Simulation summary

Formula  Symmetry  Case  Functional  Remark  Result  experiment
ScZrNi₄Al₂  P-6m2, No. 187  gallium replacing aluminum (Ga_Al), 25% Ga doping  LDA (VWN)  -  density of states within about 0.4 eV of the Fermi level 0.647 states/eV per atom  -
Pd2SeTe3  P21  -  HISS  -  computed band gap 0.0 eV  -
GaAlSeS  P3m1, No. 156  sheet, 1L nanosheet  rVV10  -  hole mass (harmonic mean over directions) 0.260 m_e  -
Sc₂ZrS₃  P6₃/mmc, No. 194  neutral missing sulfur atom (v_S) (next to 3 Sc and 3 Zr), vs. pure elements, 36 atoms/cell  DFT (r2SCAN)  -  formation energy 3.9 eV  -
SrAu₂Ga₂  P4/nmm, No. 129  neutral missing gallium atom (v_Ga) (5-fold site), vs. pure elements, 30 atoms/cell  r²SCAN+SOC  doubtful: it includes the strain energy of another functional's geometry  formation energy 1.2 eV  -
InAlPSb  P3m1, No. 156  neutral aluminum on the antimony site (Al_Sb), vs. pure elements, 36 atoms/cell  DFT (r2SCAN)  -  formation energy 1.1 eV  -
Zr₈Pd₅Pt₃Sn₂Ge₂Si₄  Cm, No. 8  -  hybrid DFT (HSE06)  -  volume 19 Å³ per atom  -
molybdenum ditelluride  P-6m2, No. 187  sheet, 4 monolayers  HSE12  -  computed band gap 1.6 eV  MoTe2 (P63/mmc): optical gap = 1.15 eV (film, 2 layers, 2 K, photoluminescence)